First-principles data

crystal, space group, case, method, result, observed
CoIn5Yb, No. 123, -, r2SCAN, volume 21.9 Å³ per atom, volume 22.07 Å³/atom (diffraction)
AlGaOs, No. 129, -, HSE06, theoretical band gap 0.69 eV, -
Se2TaTl, No. 187, -, PBEsol, resistivity at 300 K of a square wire 8 nm wide 137.7 μΩ cm, -
CaIrN, No. 131, -, r2SCAN+rVV10, density 8.35 g/cm³; energy above competing phases -64 meV/atom; cohesive energy 5.63 eV/atom; states at Fermi level 0.32 per eV per atom, -
CaSnI4, Pmma, -, optB86b-vdW, net magnetic moment 0.00 μB per atom, -
Ag3As2Na3, No. 166, -, PBE, density 4.71 g/cm³; energy above competing phases 9 meV/atom; cohesive energy 2.38 eV/atom, -
AuNaS, No. 63, -, "HSE06, on the structure from r2SCAN+rVV10, of the electrons alone", refractive index in HSE06 2.214; birefringence in HSE06 0.522, -
Pt3Se8V2, No. 55, -, HSE06, theoretical band gap 0.81 eV, -
Ti2InN, R-3m, -, PBEsol with the coupling to phonons, Sommerfeld coefficient γ 9.86 mJ/(mol K²), -
BaBr3Li, No. 63, -, r2SCAN+rVV10, "lowest optical vibration at Γ -49 cm⁻¹; highest vibration at Γ, with the longitudinal shift 328 cm⁻¹", -
BrSbSe, No. 62, -, "r2SCAN, averaged at 300 K", mean hole mass 0.88 mₑ, -
Au3Li, No. 221, element: Au, "r2SCAN, with a core hole", mean Au 4f7/2 binding energy with a core hole 84.14 eV; range of the Au 4f7/2 binding energies over the sites 0.00 eV, -
Ba2HfO6Po, No. 225, -, "a calculation of effective masses (r2SCAN on HSE06's structure, without spin-orbit coupling)", mean hole mass in r2SCAN 0.44 mₑ; density-of-states mass of the electrons 3.41 mₑ; electron mass in the lightest direction 1.04 mₑ; electron mass in the heaviest direction 1.04 mₑ; electrons' distance to the next band at their edge 0.26 eV; density-of-states mass of the holes 1.06 mₑ, -
B2 MgSc, No. 221, -, PBEsol, formation energy -0.03 eV per atom, -
KTiO2F, Pmma, -, the Bethe-Salpeter equation (on r2SCAN's bands), binding energy of the lowest singlet exciton by the Bethe-Salpeter equation 0.784 eV; height of the first bright exciton above the lowest singlet 503 meV; separation of the lowest singlet from the first that isn't dark 46 meV; total oscillator strength of the first bright exciton 1.63 per nm³; best-polarised oscillator strength of the first bright exciton 4.9 per nm³; height of the lowest singlet exciton above the lowest triplet 5.5 meV, -
Nb2PdAl3, P63/mmc, -, r2SCAN+rVV10, mean absorption of a small sphere in water from 700 to 1350 nm 4.6 μm² per μm³; mean absorption of a small sphere in water from 400 to 700 nm 14.3 μm² per μm³, -